{"compound": "ZnTiO3 (zinc metatitanate)", "space_group": "Pna21, #33", "method": "r²SCAN", "volume per atom [Å3/atom]": 10}
{"compound": "HgZnSSe", "space_group": "R3m", "system": "(11-20) surface, 12.2 Å film", "method": "r²SCAN", "ionization energy [eV]": 5.9}
{"compound": "MgSiO3 (magnesium metasilicate)", "space_group": "C2/m, #12", "method": "PBE", "volume per atom [Å3/atom]": 10, "measured": "MgSiO3 (Pbca): volume 10.40 Å³/atom (diffraction)"}
{"compound": "TiTaNbC3", "space_group": "Imm2", "system": "(010) surface, 6.7 Å film", "method": "rev-vdW-DF2", "calculated band gap E_g [eV]": 0.0}
{"compound": "6H-cadmium iodide", "space_group": "P-3m1, #164", "system": "sheet, 1-layer slab", "method": "r2SCAN+D3(BJ)", "calculated minimum direct band gap [eV]": 3.122, "measured": "CdI2 (P63mc): smallest direct gap 3.8 eV (at an unstated temperature, by optical reflectivity, on a single crystal)"}
{"compound": "SnO (tin monoxide)", "system": "In substituting for Sn in a sheet, 5.56% In doping", "method": "PBEsol", "remark": "doubtful", "density of states within about 0.4 eV of the Fermi energy [states/eV per atom]": 0.087}
{"compound": "ScInAlN3", "space_group": "P3m1", "system": "(11-20) surface, 9.4 Å film", "method": "PET-OMAD-S (machine-learned potential)", "E_surf [J/m^2]": 2.1}
{"compound": "ZrSnTe", "space_group": "P4/nmm, #129", "system": "Pb substituting for Zr, substituted fraction x = 1/8", "method": "AM05", "remark": "doubtful: it includes the strain energy of another functional's geometry", "ΔE_sub [eV]": 2.4}
{"compound": "FePd (iron palladium)", "space_group": "P63/mmc, #194", "method": "MEAM (force field)", "lowest q = 0 optical phonon frequency ν_opt (minus sign if imaginary) [cm-1]": 56.62}
{"compound": "GeS (germanium monosulfide)", "space_group": "R3m, #160", "method": "PBEsol", "lattice parameter a [angstrom]": 3.759, "unit-cell edge length c [angstrom]": 9.415}
{"compound": "cubic BAs", "space_group": "F-43m", "system": "(110) surface, 11.8 Å film", "method": "LAK", "ionization energy [eV]": 5.4}
{"compound": "Sn3Ge2", "space_group": "P4/mbm", "system": "(100) surface, 8.0 Å film", "method": "PBE", "mean nearest-neighbor separation [angstrom]": 2.842, "distance between the top and bottom atomic planes of the slab [angstrom]": 6.651, "closest atom–atom distance [angstrom]": 2.752}